DFT results

We ran rev-vdW-DF2 on GeBi<sub>2</sub>Sb<sub>2</sub>Te<sub>7</sub> (P-3m1) (uniaxially strained by +1.5% along [11-20]) and found that its lattice constant a is 4.353 Å, its lattice constant c is 23.60 Å, its density is 6.914 g/cm³, its mean distance to the nearest neighbour is 3.059 Å, its shortest distance from Te to its first shell of neighbours is 3.010 Å and its longest distance from Te to its first shell of neighbours is 3.260 Å.
We ran DFT-PBEsol on InGaSb<sub>2</sub> (P3m1) and found that its lattice constant a is 4.453 Å, its lattice constant c is 7.355 Å, its density is 5.627 g/cm³ and its mean distance to the nearest neighbour is 2.698 Å.
We ran DFT-PBEsol on Pb2HfTiO6 (R3m) and found that its lattice constant a is 5.680 Å, its lattice constant c is 14.07 Å, its density is 9.335 g/cm³ and its mean distance to the nearest neighbour is 2.061 Å.
We ran DFT-PBEsol on NaTlSb<sub>2</sub>Se<sub>4</sub> (C2/m) (uniaxially strained by +2% along [001]) and found that its lattice constant a is 14.39 Å, its lattice constant b is 4.111 Å, its lattice constant c is 7.353 Å, its density is 6.116 g/cm³, its mean distance to the nearest neighbour is 2.857 Å and its shortest distance from Na to its first shell of neighbours is 3.013 Å.
When Ge<sub>6</sub>Si<sub>5</sub>C (P3m1) is calculated with DFT-PBEsol, the lattice constant a is 3.801 Å, the lattice constant c is 18.96 Å, the density is 4.118 g/cm³, the mean distance to the nearest neighbour is 2.296 Å, the shortest distance from Si to its first shell of neighbours is 2.246 Å and the longest distance from Si to its first shell of neighbours is 2.412 Å.
When SrMgVO<sub>4</sub> (I4mm) (external pressure of 10 GPa) is calculated with DFT-PBE, the lattice constant a is 3.685 Å, the lattice constant c is 11.80 Å, the density is 4.702 g/cm³, the mean distance to the nearest neighbour is 1.945 Å, the shortest distance from O to its first shell of neighbours is 1.841 Å and the longest distance from O to its first shell of neighbours is 1.999 Å.
We ran PBE+U on PbMnF<sub>5</sub> (C2/c) and found that its lattice constant a is 9.538 Å, its lattice constant b is 6.728 Å, its lattice constant c is 8.351 Å and its β of the conventional cell is 116.0 °.
When TiW3 (P2/m) (-0.75% uniaxial strain along [001]) is calculated with DFT (LDA), the lattice constant a is 2.735 Å, the lattice constant b is 4.407 Å, the lattice constant c is 5.114 Å, the density is 16.41 g/cm³, the mean distance to the nearest neighbour is 2.662 Å and the shortest distance from Ti to its first shell of neighbours is 2.675 Å.
When paraelectric LiNbO<sub>3</sub> (R-3c) (uniaxially strained by +3% along [1-100]) is calculated with DFT-PBEsol, the lattice constant a is 5.294 Å, the lattice constant c is 13.52 Å, the density is 4.572 g/cm³, the mean distance to the nearest neighbour is 1.981 Å, the shortest distance from Nb to its first shell of neighbours is 1.972 Å and the longest distance from Nb to its first shell of neighbours is 1.992 Å. Experimentally, unstrained LiNbO3 (R-3c) has a = 5.138, c = 13.499 Å (diffraction). Experimentally, unstrained LiNbO3 (trigonal 3m, R3c) has a density of 4.64 g/cm³ (single crystal).
We ran DFT-PBE on PdIn4 (Ccce) and found that its lattice constant a is 6.392 Å, its lattice constant b is 12.06 Å, its lattice constant c is 6.413 Å, its density is 7.599 g/cm³ and its mean distance to the nearest neighbour is 2.809 Å.
We ran DFT (r2SCAN) on KCdCO<sub>3</sub>F (P-6m2) and found that its lattice constant a is 5.052 Å, its lattice constant c is 4.436 Å, its density is 3.904 g/cm³ and its mean distance to the nearest neighbour is 1.763 Å. Experiment gives it a = 5.132, c = 4.432 Å (293 K, diffraction).
We ran DFT (r2SCAN) on ZrTa<sub>2</sub>C<sub>3</sub> (P-3m1) (uniaxially strained by +2.4% along [0001]) and found that its lattice constant a is 3.189 Å, its lattice constant c is 8.060 Å, its density is 11.45 g/cm³, its mean distance to the nearest neighbour is 2.258 Å, its shortest distance from Ta to its first shell of neighbours is 2.236 Å and its longest distance from Ta to its first shell of neighbours is 2.260 Å.
We ran DFT-PBE on α-Zn<sub>3</sub>P<sub>2</sub> (under biaxial strain of -0.8% in the (001) plane) and found that its lattice constant a is 8.060 Å, its lattice constant c is 11.52 Å, its density is 4.583 g/cm³, its mean distance to the nearest neighbour is 2.363 Å, its shortest distance from Zn to its first shell of neighbours is 2.334 Å and its longest distance from Zn to its first shell of neighbours is 2.613 Å. As measured, unstrained Zn3P2 (tetragonal D5_9 type, P42/nmc) has a density of 4.55 g/cm³. As measured, unstrained Zn3P2 (tetragonal, Zn3P2 type (D5_9), P42/nmc) has a = 8.113, c = 11.47 Å (single crystal, single-crystal X-ray diffraction).
When antiperovskite La<sub>3</sub>InN is calculated with DFT-PBEsol, the lattice constant a is 5.064 Å, the density is 6.977 g/cm³ and the mean distance to the nearest neighbour is 2.742 Å. Experimentally, La3InN (Pm-3m) has a = 5.128 Å (diffraction) and a density of 6.821 g/cm³ (cubic, calculated from X-ray lattice parameter).
When PbZnSSe (Amm2) is calculated with rev-vdW-DF2, the lattice constant a is 3.661 Å, the lattice constant b is 3.659 Å, the lattice constant c is 14.02 Å, the density is 6.782 g/cm³ and the mean distance to the nearest neighbour is 2.629 Å.
When B1 NbC is calculated with DFT-PBEsol, the lattice constant a is 4.448 Å, the density is 7.918 g/cm³, the mean distance to the nearest neighbour is 2.224 Å, the shortest distance from C to its first shell of neighbours is 2.224 Å and the longest distance from C to its first shell of neighbours is 2.224 Å. Experimentally, it has a = 4.47 Å (fcc, 298 K) and a density of 7.6 g/cm³ (given as specific gravity).
When PbCd<sub>4</sub>Se<sub>5</sub> (Imm2) (under biaxial strain of +1.5% in the (010) plane) is calculated with DFT-PBE, the lattice constant a is 4.492 Å, the lattice constant b is 22.44 Å, the lattice constant c is 6.390 Å, the density is 5.423 g/cm³, the mean distance to the nearest neighbour is 2.721 Å and the shortest distance from Se to its first shell of neighbours is 2.689 Å.
When BaTaTe3 (P63/mmc) (at 4.5 GPa) is calculated with DFT-PBEsol, the lattice constant a is 7.432 Å, the lattice constant c is 5.945 Å, the density is 8.187 g/cm³, the mean distance to the nearest neighbour is 2.924 Å, the shortest distance from Ba to its first shell of neighbours is 3.560 Å and the longest distance from Ba to its first shell of neighbours is 3.721 Å.
We ran DFT-PBEsol on Sr<sub>2</sub>ZrSnO<sub>6</sub> (I4/m) (external pressure of 2.5 GPa) and found that its lattice constant a is 5.678 Å, its lattice constant c is 8.218 Å, its density is 6.031 g/cm³, its mean distance to the nearest neighbour is 2.155 Å and its mean distance from the Zr site to its 6 nearest neighbours is 2.066 Å.
When Nd<sub>3</sub>NiAlS<sub>7</sub> (P6<sub>3</sub>) is calculated with DFT-PBE, the lattice constant a is 9.859 Å and the lattice constant c is 6.224 Å.
We ran DFT (r2SCAN) on NbW2Mo (P2/m) (+1% biaxial strain in the (001) plane) and found that its lattice constant a is 2.791 Å, its lattice constant b is 4.581 Å, its lattice constant c is 5.245 Å, its density is 14.02 g/cm³, its mean distance to the nearest neighbour is 2.734 Å and its shortest distance from Mo to its first shell of neighbours is 2.735 Å.
When an atomically thin sheet of Hf<sub>2</sub>Se<sub>3</sub>Te is calculated with DFT-PBEsol, the lattice constant a is 3.744 Å, the lattice constant b is 6.496 Å, the mean distance to the nearest neighbour is 2.682 Å, the height between the outermost atoms is 3.410 Å, the shortest distance from Se to its first shell of neighbours is 2.635 Å and the longest distance from Se to its first shell of neighbours is 2.662 Å.
When Sn<sub>2</sub>S<sub>3</sub>Se (Imm2) (uniaxially strained by -1.2% along [100]) is calculated with DFT (r2SCAN), the lattice constant a is 7.335 Å, the lattice constant b is 7.527 Å, the lattice constant c is 10.60 Å, the density is 4.683 g/cm³, the mean distance to the nearest neighbour is 2.597 Å and the shortest distance from Sn to its first shell of neighbours is 2.571 Å.
We ran rev-vdW-DF2 on ScGe<sub>2</sub>SbS<sub>5</sub> (P3m1) (under biaxial strain of +1% in the (0001) plane) and found that its lattice constant a is 3.846 Å, its lattice constant c is 15.20 Å, its density is 4.028 g/cm³, its mean distance to the nearest neighbour is 2.639 Å, its shortest distance from S to its first shell of neighbours is 2.518 Å and its longest distance from S to its first shell of neighbours is 2.934 Å.